## SnSe (space group P21/m), -2% uniaxial deformation along [100]
rVV10 results
volume per atom: 28.2 A^3/atom
lab value: unstrained SnSe (Fm-3m): volume 27.27 Å³/atom (diffraction)

## CuAl5Se8 (space group F-43m)
HSE06 hybrid DFT results
remark: doubtful: it includes the strain energy of another functional's geometry
formation energy: -0.92 eV/atom

## Mg2SbPO6 (space group Cmcm)
DFT (PBEsol) results
volume per atom: 12.1 A^3/atom

## Sc4C2SbAs (space group P-6m2), (11-20) in-plane biaxial strain of +1%
TPSS results
D(E) averaged from about 0.2 eV below to about 0.2 eV above EF: 0.297 states/eV per atom